tetradymite-type Bi2Te2Se [R-3m], +1.5% uniaxial strain along [1-100]; optB86b-vdW; volume per atom 32.8 Å^3/atom
α-elemental bismuth, under biaxial strain of +0.8% in the (11-20) plane; HSE06; volume per atom 36.4 Å^3/atom; vs lab value: unstrained Bi (R-3m): volume = 34.99 Å³/atom (4 K, diffraction)
TiNiGa [P-62m]; HSE06; volume per atom 13.6 Å^3/atom; vs lab value: volume = 14.08 Å³/atom (diffraction)
lanthanum orthoantimonate (LaSbO4) [I41/a]; vdW-DF-cx; volume per atom 14.3 Å^3/atom
Ni2AuGa [P4/mmm]; SevenNet-0 (machine-learned potential); volume per atom 13.4 Å^3/atom
CsLiGeF6 [P312]; r²SCAN+D3(BJ); volume per atom 16.6 Å^3/atom
lithium caesium sulphate (CsLiSO4) [F-43m]; HSE06; volume per atom 17.0 Å^3/atom; vs lab value: CsLiSO4 (Pnma): volume = 16.19 Å³/atom (diffraction)
Pt3Al [R-3m]; HSE06; volume per atom 14.6 Å^3/atom
TiPdGe [P-6m2]; LDA; volume per atom 14.7 Å^3/atom; vs lab value: TiPdGe (P-62m): volume = 15.52 Å³/atom (293 K, diffraction)
Cs2GeCl2Br2 [I4/mmm]; LDA; volume per atom 32.3 Å^3/atom
GaAl2PBi2 [P3m1]; LDA; volume per atom 26.9 Å^3/atom
1T-palladium diselenide [P-3m1]; r2SCAN; volume per atom 20.5 Å^3/atom; vs lab value: PdSe2 (Pbca): volume = 21.20 Å³/atom (diffraction)
magnesium orthogermanate (Mg2GeO4) [Imma], P = 4 GPa; r²SCAN+SOC; volume per atom 10.0 Å^3/atom; vs lab value: Mg2GeO4 (Fd-3m) at ambient pressure: volume = 10.01 Å³/atom (diffraction)
Cu2NiO2 [P-3m1]; BLYP; volume per atom 10.7 Å^3/atom
LaLu2Ga2 [I4/mmm]; PET-OMat-S (machine-learned potential); volume per atom 26.4 Å^3/atom
Li5NBr2 [Immm], P = 12 GPa; r2SCAN; volume per atom 13.3 Å^3/atom
Ti3In [P4/mmm]; r2SCAN; volume per atom 18.3 Å^3/atom
Rb3NaH4Po4 [Imm2]; r2SCAN; volume per atom 32.4 Å^3/atom
NaGdSe2 [R-3m]; mBEEF; volume per atom 26.1 Å^3/atom
MgZrRuRh [F-43m]; PBEsol; volume per atom 15.8 Å^3/atom
YIr2Zn [R3m]; r2SCAN; volume per atom 19.1 Å^3/atom
CdBe2S2Se [Imm2], +0.8% uniaxial deformation along [100]; PET-OMAD-S (machine-learned potential); volume per atom 18.0 Å^3/atom
Pt2Cu3 [R-3m], under biaxial strain of +2.4% in the (0001) plane; PBEsol; volume per atom 13.4 Å^3/atom
L12 PtPd3 [Pm-3m]; PET-MAD-S 1.6 (machine-learned potential); volume per atom 15.0 Å^3/atom